{"compound": "silicon dioxide", "space_group": "I4̄2d", "system": "Si-site Fe (Fe_Si), 12.5% Fe substitution", "method": "r2SCAN+rVV10", "calculated largest gap near E_F [eV]": 2.346, "calculated energy gap between occupied and unoccupied states [eV]": 1.052, "measured": "undoped SiO2 (quartz, P3121): band gap = 9.0 eV (approximate)"}
{"compound": "Eu2PBr", "space_group": "R-3m", "method": "PBEsol", "a [Å]": 4.194, "c-axis lattice parameter [Å]": 20.91, "ρ [g/cm3]": 6.488, "average distance from each atom to its closest neighbor [Å]": 2.924, "average nearest-neighbor distance around Eu (CN = 6) [Å]": 2.989, "measured": "a = 4.385, c = 21.9 Å"}
{"compound": "Sb₂SSeTe", "space_group": "Cm", "system": "freestanding sheet, 1-layer-thick film", "method": "r2SCAN+D4", "remark": "doubtful", "ionization potential (IP) [eV]": 5.56}
{"compound": "KNaGdTaO₅(100)", "space_group": "P4/nmm", "system": "film 8.5 angstroms in thickness", "method": "r2SCAN", "net magnetization [μ_B/atom]": 0.78}
{"compound": "Cd₃Hg₃SeTe₅", "space_group": "Pmm2", "system": "neutral Hg monovacancy (V_Hg) (site 3 of 3), 24-atom cell, chemical potentials of the pure elements", "method": "SevenNet-l3i5 (machine-learned potential)", "defect formation enthalpy ΔH_f [eV]": 1.02}
{"compound": "ZrTa2C3", "space_group": "C2/c", "system": "neutral H interstitial, 36-atom cell, from the pure elements", "method": "rMS-RPBEl", "remark": "doubtful: it includes the strain energy of another functional's geometry", "defect formation enthalpy ΔH_f [eV]": 1.83}
{"compound": "Ta3Nb2C5", "space_group": "Immm", "system": "(010) surface, 8.9 Å film", "method": "r2SCAN", "density of states N(E) averaged over approximately E_F ± 0.2 eV [states/eV per atom]": 0.290}
{"compound": "CdHgZnS₃", "space_group": "P2₁", "method": "HISS", "calculated minimum direct band gap [eV]": 2.307}
{"compound": "HfPd₂In(110)", "space_group": "P4/mmm", "system": "film 4.7 angstroms in thickness", "method": "PBEsol", "surface energy per unit area [J/m2]": 1.24}
{"compound": "stannite Cu₂HgGeS₄", "system": "Ge-site Se (Se_Ge), 1 of 5 replaced", "method": "r2SCAN+rVV10", "calculated largest gap near E_F [eV]": 0.536, "calculated energy gap between occupied and unoccupied states [eV]": 0.536, "measured": "undoped Cu2HgGeS4 (high-temperature orthorhombic, Pmn21): band gap = 1.6 eV"}
{"compound": "Ti₄Mo₃Al₉", "space_group": "P4/mmm", "system": "neutral Ti monovacancy (V_Ti) (site 3 of 3), 32-atom cell, chemical potentials of the pure elements", "method": "PBEsol", "defect formation enthalpy ΔH_f [eV]": 1.73}
{"compound": "Ag₆Al", "space_group": "R3̄", "method": "HSE06", "density of states N(E) averaged over approximately E_F ± 0.4 eV [states/eV per atom]": 0.244}
{"compound": "CrRu2", "space_group": "C2/m", "system": "(100) surface, 18.5 Å film", "method": "PBEsol", "surface energy per unit area [J/m2]": 3.08}
{"compound": "Zr₃TiN₄", "space_group": "Cmmm", "system": "neutral interstitial H atom (Hᵢ), 32-atom supercell", "method": "LDA", "density of states N(E) averaged over approximately E_F ± 0.4 eV [states/eV per atom]": 0.356}
{"compound": "Nb₂Rh₂InSb(110)", "space_group": "I4̄2d", "system": "film 6.5 angstroms in thickness", "method": "PBEsol", "surface energy per unit area [J/m2]": 2.09}
{"compound": "Au₅Ag₆Cu(001)", "space_group": "Immm", "system": "film 18.1 angstroms in thickness", "method": "HSE06", "remark": "doubtful: it includes the strain energy of another functional's geometry", "surface energy per unit area [J/m2]": 0.86}
{"compound": "LuPdAl", "space_group": "P6̄2m", "method": "MACE-MPA-0 (machine-learned potential)", "remark": "doubtful: it relaxed to a cell whose proportions differ from the given one's by over 8%", "E_f [eV atom⁻¹]": -0.90}
{"compound": "VMo₃Ga₂C₂(112̄0)", "space_group": "P3m1", "system": "film 7.5 angstroms in thickness", "method": "SG4", "density of states N(E) averaged over approximately E_F ± 0.2 eV [states/eV per atom]": 0.730}
{"compound": "LaYNiCu", "space_group": "Amm2", "method": "r2SCAN-L", "remark": "doubtful: it includes the strain energy of another functional's geometry", "E_f [eV atom⁻¹]": -0.29}
{"compound": "WMo₂SnS₈", "space_group": "Pm", "system": "freestanding sheet, 1-layer-thick film", "method": "mBEEF", "remark": "doubtful: the gap is so narrow that the bands may be crossed or inverted", "calculated minimum direct band gap [eV]": 0.047}
{"compound": "Mo₄Cr₃", "space_group": "I4/mmm", "method": "PET-OMat-S (machine-learned potential)", "elastic stiffness constant C44 [GPa]": 77.62, "Poisson's ratio (Hill)": 0.318, "polycrystalline P-wave velocity [km s⁻¹]": 6.317, "shear sound speed (polycrystalline) [km s⁻¹]": 3.263, "θ_D from elastic constants [K]": 450.7}
{"compound": "Al₅P₂As₂Sb(010)", "space_group": "Cm", "system": "film 6.0 angstroms in thickness", "method": "HSE06", "calculated band-gap energy [eV]": 0.89}
{"compound": "Lu₂ZnO₄", "space_group": "C2/m", "system": "Lu-site Mg (Mg_Lu) (site 2 of 2), 1 of 8 replaced", "method": "MACE-MPA-0 (machine-learned potential)", "energy of substitution [eV]": 4.39}
{"compound": "InSeO3F", "space_group": "P21/m", "system": "(010) surface, 10.2 Å film", "method": "r2SCAN+rVV10", "ionization potential (IP) [eV]": 7.27}